Crystal; Space group; System; experiment; Theory; Remark; Result
RhCu7; Fm-3m; -2% biaxial strain in the (001) plane; -; PET-MAD-S 1.6 (machine-learned potential); -; "strain-induced change in total energy 5.475 meV per atom; average in-plane stress (tensile positive) -4.028 GPa"
cubic Y2Mo2O7; Fd-3m; [001] axis strained uniaxially by +0.8%; unstrained Y2Mo2O7 (Fd-3m): volume = 12.17 Å³/atom (diffraction); SevenNet-l3i5 (machine-learned potential); -; volume per atom 12.9 Å³ per atom
tetragonal BaMgCu; P4/nmm; +2% isotropic strain within the (001) plane; -; r2SCAN; -; "a-axis lattice constant 4.441 angstrom; lattice parameter c 9.231 angstrom; density ρ 4.107 g/cm3; nearest-neighbor distance averaged over all atoms 2.970 angstrom; min. Mg–1NN distance 2.745 angstrom; longest Mg–X distance (X = first-shell neighbor) 3.140 angstrom"
monoclinic Si5Ge3C2; Cm; -; -; r2SCAN; -; volume per atom 16.5 Å³ per atom
tetragonal carbon dioxide; P42/mnm; starting from the P42/mnm structure; -; r2SCAN+D4; -; calculated band-gap energy 7.29 eV
cubic YLaAl4; F-43m; -; -; HSE06; doubtful: it includes the strain energy of another functional's geometry; formation enthalpy -0.57 eV atom⁻¹
monoclinic C4H9Cl2F3O3PSeSb; P21/c; at the lattice parameters of C4H9Cl2F3O3PSSb; -; HSE06+D3(BJ); -; electron band mass 1.78 m0
ZrRuCo4; F-43m; -2% biaxial strain in the (001) plane; -; PBEsol; -; "density ρ 9.703 g/cm3; nearest-neighbor distance averaged over all atoms 2.441 angstrom; min. Co–1NN distance 2.299 angstrom; longest Co–X distance (X = first-shell neighbor) 2.367 angstrom; out-of-plane strain normal to (001) 2.133 %"
tetragonal MgIn2GeN4; I-42m; -; -; PET-OMat-S (machine-learned potential); -; bulk modulus B 129 GPa
In5P4Sb; I-4m2; +1.5% uniaxial strain along [001], other dimensions held; -; PBEsol; -; "strain-induced change in total energy 1.533 meV per atom; uniaxial stress (tension positive) 1.231 GPa"
tetragonal VCrIr6; P4/mmm; -; -; PBEsol; -; "a-axis lattice constant 5.356 angstrom; lattice parameter c 3.788 angstrom; density ρ 19.19 g/cm3; nearest-neighbor distance averaged over all atoms 2.674 angstrom"
tetragonal TiNb2In; P42/mmc; -; -; HSE06; -; density of states N(E) averaged over approximately E_F ± 0.2 eV 0.939 states/eV per atom
NbMoPt6; P4/mmm; -1% biaxial strain in the (001) plane; -; r2SCAN; -; total magnetic moment per atom 0.38 μB per atom
rhombohedral Cd2Hg5S4Se3; R3m; -; -; optPBE-vdW; doubtful: it includes the strain energy of another functional's geometry; formation enthalpy -0.27 eV atom⁻¹
monoclinic Sn5GeC4; Cm; -; -; r2SCAN; -; mean distance between the carbon site and the 4 closest atoms 2.191 angstrom
monoclinic Mo2Fe3Ni4; C2/m; -; -; PBEsol; -; volume per atom 11.4 Å³ per atom
tetragonal Cs2TeCl4Br2; I4/mmm; -; -; HSE06; -; volume per atom 36.2 Å³ per atom
WRh2Al; P4/mmm; -1% biaxial strain in the (100) plane; -; SCAN; -; volume per atom 13.4 Å³ per atom
tetragonal cadmium dibromide; I-42d; -; CdBr2 (R-3m): band gap = 4.5 eV; HSE06; -; calculated lowest direct band-gap energy E_dir 3.860 eV
tetragonal Cd2PbSiBi4; I-42m; -; -; PBEsol; -; density of states N(E) averaged over approximately E_F ± 0.2 eV 0.341 states/eV per atom
orthorhombic CdHg4S2Se3; Imm2; -; -; Stillinger-Weber (force field); -; volume per atom 26.8 Å³ per atom
Sc4In3N7; I4/mmm; I4/mmm order with 57% unlike pairs; -; PBEsol; -; "direction-averaged hole mass m_h (harmonic mean) 0.540 m0; energy relative to the I4mm ordering 19.91 meV per atom"
TaVGe; Imma; -1.6% uniaxial strain along [100]; -; HSE06; -; "density of states N(E) averaged over approximately E_F ± 0.2 eV 0.402 states/eV per atom; strain-induced change in total energy 3.869 meV per atom; uniaxial stress (tension positive) -5.053 GPa"
ZrMoCrN3; Imm2; -; -; AM05; -; density of states N(E) averaged over approximately E_F ± 0.2 eV 0.604 states/eV per atom